Computed values

Formula; Space group; System; Method; V/N [Å³/atom]; experiment
Co₂ReGa; Fm3̄m; -; DFT (PBEsol); 12; -
BeGeSb₂; R3m; -; MACE-MPA-0 (machine-learned potential); 26; -
ordered NbGe₀.₅Sn₀.₅; P3m1; -; DFT (PBE); 21; -
ReSeTe; P6₃mc; -; PBE+D3(BJ); 21; -
ordered InP₀.₂₅As₀.₇₅; R3m; (0001)-plane biaxial strain: +1.5%; PET-OMat-S (machine-learned potential); 29; -
RuSi₂; Fm3̄m; -; SCAN; 15; -
CoAl6; I4/mmm; -; MEAM (force field); 15; -
MgTi2O4; Fd-3m; -2.4% biaxial strain in the (001) plane; DFT (PBEsol); 10; -
BeLa2Sb2Te; P-6m2; -; r²SCAN+SOC; 39; -
Mn3AlC; Pm-3m; no spin; DFT (PBE); 11; -
tetradymite-type Sb2SeTe2; R-3m; +2.25% biaxial strain in the (0001) plane; rVV10; 33; unstrained Sb2SeTe2 (R-3m): volume 30.32 Å³/atom (302 K, diffraction)
molybdenum mononitride; P6₃/mmc; (0001)-plane biaxial strain: -1%; DFT (LDA); 10; unstrained MoN (P63mc): volume 10.01 Å³/atom (diffraction)
TaSnS₄; Cmmm; under 3 GPa pressure; DFT (PBE); 22; -
ZnAl; R3̄m; -; PET-MAD-S 1.6 (machine-learned potential); 15; -
FeNiTe2; P-3m1; -; DFT (PBE); 18; -
Fe5Co2Ni3; P2/m; -1% uniaxial strain along [010]; MEAM (force field); 11; -
ordered AlP₀.₈As₀.₂; I4̄; +2.4% uniaxial strain parallel to [001]; GFN1-xTB (tight binding); 22; -
CSi₇; R3; -; DFT (PBEsol); 16; -
WC-type NbN; P-6m2; -; WC; 11; volume 10.44 Å³/atom (diffraction)
CrIr₃B₄; P6₃/m; -; DFT (PBE); 10; -
4H-Ge; P63/mmc; -; PBE+rVV10L; 24; Ge (Fd-3m): volume 22.63 Å³/atom (diffraction)
full-Heusler NbFe₂Al; Fm3̄m; -; DFT (PBE); 13; -
FeCoB2; I-4m2; -1% uniaxial strain along [100]; MACE-MPA-0 (machine-learned potential); 8; -
CaF2-type cobalt disilicide; -; -; DFT (r2SCAN); 13; volume 12.87 Å³/atom (diffraction)
Ru4GeSi3; R3; -; DFT (PBEsol); 13; -
HfZrN2; P4/mmm; +2% uniaxial strain along [100]; DFT (PBEsol); 12; -
GaAlNSb; Pmm2; -; DFT (PBE); 19; -
TaTiC₂; P4/mmm; -; DFT (PBE); 11; -
HfN; P63/mmc; -; DFT (PBEsol); 11; HfN (Fm-3m): volume 11.53 Å³/atom (diffraction)
Na₂HCl; R3̄m; (0001)-plane biaxial strain: -2.4%; PBEsol+D3(BJ); 17; -
Hf2GeSiO8; I-4; -; DFT (PBEsol); 10; -
TiTaSi4; F222; -; MACE-MPA-0 (machine-learned potential); 14; -